DFT results

As measured, ZnS (F-43m) has a highest zone-centre phonon of 277 cm⁻¹ (Raman scattering at room temperature). When wurtzite ZnS is calculated with PET-OMat-S (machine-learned potential) (remark: without LO-TO splitting), the top zone-centre optical mode is 323 cm^-1. When NaInClI in R3m, No. 160 (at 2 GPa) is calculated with DFT-PBE (remark: without LO-TO splitting), the top zone-centre optical mode is 156 cm^-1. When ordered Mg₀.₂₅Cd₀.₂₅Zn₀.₅Te in Pm, No. 6 is calculated with PET-MAD-S 1.6+D3(BJ) (machine-learned potential) (remark: without LO-TO splitting), the top zone-centre optical mode is 271 cm^-1. Measurements on C (P63/mmc) find a highest zone-centre phonon of 1588 cm⁻¹ (graphite, E1u infrared-active mode, infrared spectroscopy). When graphite (C) in P6₃/mmc, No. 194 is calculated with DFT (LDA) (remark: without LO-TO splitting), the top zone-centre optical mode is 1610 cm^-1.